[r2SCAN] LiInSe2 [P-42c]: enthalpy of formation = -1.05 eV per atom
[r2SCAN+U+rVV10] Fe2Br5F [C2/c]: D_calc = 4.23 g/cc, decomposition energy (negative if stable) = 40 meV/atom
[r2SCAN] HfCrGe [I4/mmm], no spin: D_calc = 10.59 g/cc, E_coh per atom = 4.96 eV per atom, DOS at EF = 0.52 per eV per atom
[r2SCAN] Li7GdAg2 [C2/m]: atomic volume = 19.9 Å³/atom
[r2SCAN] SrBr2 [Pbcn]: D_calc = 3.60 g/cc, decomposition energy (negative if stable) = 24 meV/atom, E_coh per atom = 3.88 eV per atom [experiment: SrBr2 (P4/n): density = 4.2 g/cm³ (297 K), cohesive energy = 263.6 kcal/mol]
[r2SCAN] La2Ni2I [C2/m], no spin: enthalpy of formation = -0.74 eV per atom
[r2SCAN] LBO (LiB3O5) [Pna21]: atomic volume = 8.9 Å³/atom [experiment: volume = 9.06 Å³/atom (298 K, diffraction)]
[PBE] Na2PdS2 [Cmc21]: D_calc = 3.50 g/cc, E_coh per atom = 3.25 eV per atom